Within r2SCAN, fcc La is found to have a heat of formation of 0.01 eV per atom.

monoclinic Ca$_{2}$UO$_{5}$ (C2/c) was studied in r2SCAN, where its r2SCAN electronic dielectric constant equals 3.74.

hexagonal ScAlO$_{3}$ (P6$_{3}$cm) (temperature: 300) was studied in PBEsol, where its κ$_{L}$ along the c axis at 300 K from the phonon BTE with PBEsol equals 17.39 W/mK.

Within r2SCAN, from the optical spectrum, orthorhombic PtGe is found to have a plasma frequency of the conduction electrons of 4.51 eV.

Within r2SCAN, orthorhombic Ti$_{4}$ZnO$_{2}$ (Cmcm) (remark: the magnetic order is undecided) is found to have a total magnetic moment per atom of 0.00 μB per atom.

Within r2SCAN, a (101) slab of monoclinic SrCu$_{3}$Si$_{2}$ (C2/m) is found to have a workfunction of 3.83 eV.

Within r2SCAN, hexagonal Ba$_{5}$CdAl$_{5}$ (P-6m2) is found to have a total magnetic moment per atom of 0.00 μB per atom.

rhombohedral CuFeO$_{2}$ was studied in r2SCANh (remark: the magnetic order is undecided), where its maximum atomic magnetic moment μ$_{max}$ equals 3.99 μB and its saturation magnetic polarisation J$_{s}$ equals 0.00 T. In the lab, it shows an ordered moment of 4.4 μB (for Fe, by neutron diffraction) and a saturation moment per atom of 1.25 μB (delafossite, rhombohedral, powder, in a saturating field, 8 K, pulsed-field magnetization).